When W (Im-3m) is measured, the volume is 15.85 Å³/atom (298 K, diffraction). We ran GFN1-xTB (tight binding) on W (Im-3m) and found that its volume per atom is 17 Å^3/atom.
We ran GGA-PBEsol on Mn2TiS4 (Cm) and found that its volume per atom is 14 Å^3/atom.
When PdSiS (Pca21) is calculated with MS-B86bl, the volume per atom is 16 Å^3/atom.
When TiCr2 (P63/mmc) at ambient pressure is measured, the volume is 14.05 Å³/atom (diffraction). We ran r²SCAN+rVV10 on C14 TiCr2 (9 GPa) and found that its volume per atom is 13 Å^3/atom.
Experiment gives Ti4AlN3 (P63/mmc) a volume of 11.33 Å³/atom (diffraction). When 413 MAX phase Ti4AlN3 is calculated with HSE, the volume per atom is 11 Å^3/atom.
When Pb2Cd2SnSe5 (R-3m) (R-3m order with 25% unlike pairs) is calculated with PET-OMat-S (machine-learned potential), the volume per atom is 27 Å^3/atom.
In experiments on HgIn2Te4 (I-4), the volume is 33.81 Å³/atom (diffraction). We ran SevenNet-0+D3(BJ) (machine-learned potential) on defect chalcopyrite HgIn2Te4 and found that its volume per atom is 35 Å^3/atom.
We ran r²SCAN on YSc2InAs (P4/mmm) and found that its volume per atom is 27 Å^3/atom.
When In2Ga2Al2PN5 (C2) is calculated with PET-MAD-S 1.6 (machine-learned potential), the volume per atom is 14 Å^3/atom.
When W4IrPtNi2Al8 (Fmm2) is calculated with GGA-PBEsol, the volume per atom is 14 Å^3/atom.
When PtPdHgIn (Pmmm) (12 GPa) is calculated with GGA-PBEsol, the volume per atom is 16 Å^3/atom.
When Y2Pt3PdCd2 (P3m1) is calculated with r²SCAN+SOC, the volume per atom is 20 Å^3/atom.
We ran DFT-LDA on RuCo3Al4 (P4/mmm) and found that its volume per atom is 11 Å^3/atom.
We ran PET-OMat-S (machine-learned potential) on CoFe6 (R-3m) and found that its volume per atom is 10 Å^3/atom.
Experiment gives Si2N2O (Cmc21) a volume of 11.81 Å³/atom (diffraction). When sinoite (Si2N2O) is calculated with HSE, the volume per atom is 12 Å^3/atom.
When unstrained Y2O3 (Ia-3) is measured, the volume is 14.81 Å³/atom (diffraction). When A-type Y2O3 (-3% strain applied along the [11-20] axis) is calculated with PET-OMat-S+D3(BJ) (machine-learned potential), the volume per atom is 13 Å^3/atom.